Simulation summary

We ran DFT-PBEsol on Ba2ZrTiO6 (Fm-3m) and found that its volume is 13.6 Å³ per atom. When tungsten (W) is calculated with DFT-PBEsol, the volume is 15.7 Å³ per atom. In experiments on it, the volume is 15.85 Å³/atom (diffraction). We ran DFT-PBEsol on NbMoRuCo (Pmmm) (+1% biaxial strain in the (100) plane) and found that its volume is 14.1 Å³ per atom. When Rb2NaFeF6 (Fm-3m) is calculated with BLYP, the volume is 16.1 Å³ per atom. Measurements on it find a volume of 15.15 Å³/atom (293 K, diffraction). When Zn2SSe (R-3m, rhombohedral) is calculated with vdW-DF-cx, the volume is 17.3 Å³ per atom. We ran DFT-PBEsol on orthorhombic nickel germanide (Pnma, orthorhombic) and found that its volume is 13.1 Å³ per atom. As measured, it has a volume of 13.40 Å³/atom (diffraction). When NaCl-type cupric oxide is calculated with DFT (LDA), the volume is 8.9 Å³ per atom. In experiments on CuO (C2/c), the volume is 10.13 Å³/atom (diffraction). When Mg4GeHfO8 (P3m1) is calculated with DFT-PBE, the volume is 11.9 Å³ per atom. We ran DFT-PBE on vacancy-ordered double perovskite cesium hexachloroplumbate(IV) (P = 6 GPa) and found that its volume is 26.4 Å³ per atom. In the lab, Cs2PbCl6 (Fm-3m) at ambient pressure shows a volume of 31.38 Å³/atom (diffraction). When indium (In) (Im-3m, cubic) is calculated with DFT (r2SCAN), the volume is 26.5 Å³ per atom. As measured, In (I4/mmm) has a volume of 26.14 Å³/atom (diffraction). We ran PBE+D4 on SrAg4AsSb (R3m, rhombohedral) (uniaxial strain ε = -1.6% along [0001]) and found that its volume is 21.6 Å³ per atom. We ran MACE-MPA-0 (machine-learned potential) on Ti6IrAu (Pm-3, cubic) and found that its volume is 15.8 Å³ per atom. We ran DFT-PBE on LaPd2Ge2 (I4/mmm, tetragonal) (P = 2 GPa) and found that its volume is 19.5 Å³ per atom. When Si2O3H2 (R-3, rhombohedral) is calculated with r2SCAN+D3(BJ), the volume is 12.0 Å³ per atom. In the lab, Si2O3H2 (R-3) shows a volume of 12.80 Å³/atom (29 K, diffraction). When alpha-germanium telluride is calculated with optB88-vdW, the volume is 29.5 Å³ per atom. Measurements on GeTe (Fm-3m) find a volume of 27.16 Å³/atom (diffraction). We ran optB88-vdW on TaMo3As4 (P-6m2, hexagonal) (uniaxial strain ε = +1% along [0001]) and found that its volume is 17.1 Å³ per atom.